Computed values

In experiments on NbNi (phase not stated), the formation enthalpy is -45.2 kJ/mol, or -0.234 eV/atom. PET-OMat-S (machine-learned potential) predicts that NbNi (P21/m, monoclinic) has a ΔHf of -0.2 eV per atom.

DFT-r2SCAN gives Ca2MgS3 (Immm) a static dielectric constant ε0 of 21.

DFT-PBEsol gives MgBi4O8 (P-1, triclinic) (-2% (001) biaxial strain) a cell volume per atom of 15 Å³/atom.

DFT-r2SCAN predicts that Sb2B3P4As (R3m, rhombohedral) (lattice parameters set to Al2B3P4As values) has a mean nearest-neighbor separation of 2.072 Å and a ⟨dNN⟩ (Sb site, 4-fold coordination) of 2.460 Å.

optB86b-vdW gives face-centered cubic Ag (+3% (111) biaxial strain) (remark: doubtful) an energy difference ΔE with respect to the unstrained lattice of 15.18 meV/atom.

DFT-r2SCAN predicts that zinc-blende InBi has a density of states within about 0.4 eV of the Fermi energy of 0.097 states/eV per atom, a Voigt–Reuss–Hill shear modulus of 16.52 GPa, a Hill-averaged Young's modulus of 43.01 GPa, an elastic stiffness coefficient c11 of 50.76 GPa, an elastic stiffness coefficient c12 of 28.95 GPa and an elastic stiffness coefficient c44 of 21.82 GPa.

DFT-r2SCAN predicts that InGa2Al3Sb6 (P3m1) has a ΔHf of -0.2 eV per atom.

HSE12+SOC predicts that KAgZrF6 (P312) has a me* of 0.73 mₑ.

As measured, AuSn (P63/mmc) has a volume of 22.35 Å³/atom (diffraction). HISS predicts that AuSn (Fm-3m) has a cell volume per atom of 23 Å³/atom.

DFT (LDA) gives CaScLi2Ga2 (P-3m1, trigonal) a ΔHf of -0.4 eV per atom.

r2SCAN+rVV10 predicts that ScSbSeTe2 (C2/m, monoclinic) has a ΔHf of -0.9 eV per atom.

DFT-HSE06 predicts that Be4Se3O (P-43m, cubic) has a theoretical energy gap of 2.5 eV.

DFT-r2SCAN gives ordered TiIn0.5Al0.5 (P4/mmm, tetragonal) a phonon-limited basal-plane resistivity at 300 K of 14.37 μΩ·cm, a phonon-limited electrical resistivity ρc at 300 K of 73.54 μΩ·cm, an electron-phonon coupling parameter of 0.295 and a 300 K electron mean free path of 6.390 nm.

DFT (LDA) predicts that PbAg2Se2 (P-3m1, trigonal) has a Voigt–Reuss–Hill shear modulus of 19.05 GPa, a Hill-averaged Young's modulus of 52.45 GPa, an elastic stiffness coefficient c11 of 94.42 GPa, an elastic stiffness coefficient c12 of 59.37 GPa, an elastic stiffness coefficient c13 of 58.02 GPa and an elastic stiffness coefficient c33 of 96.91 GPa.

DFT-PBEsol gives W3S8O (Cmmm, orthorhombic) a lowest optical phonon frequency at Γ (imaginary shown as negative) of -458.5 cm^-1.

DFT-HSE06 predicts that TiVAl6 (P4/mmm) has a density of states within about 0.2 eV of the Fermi energy of 0.239 states/eV per atom.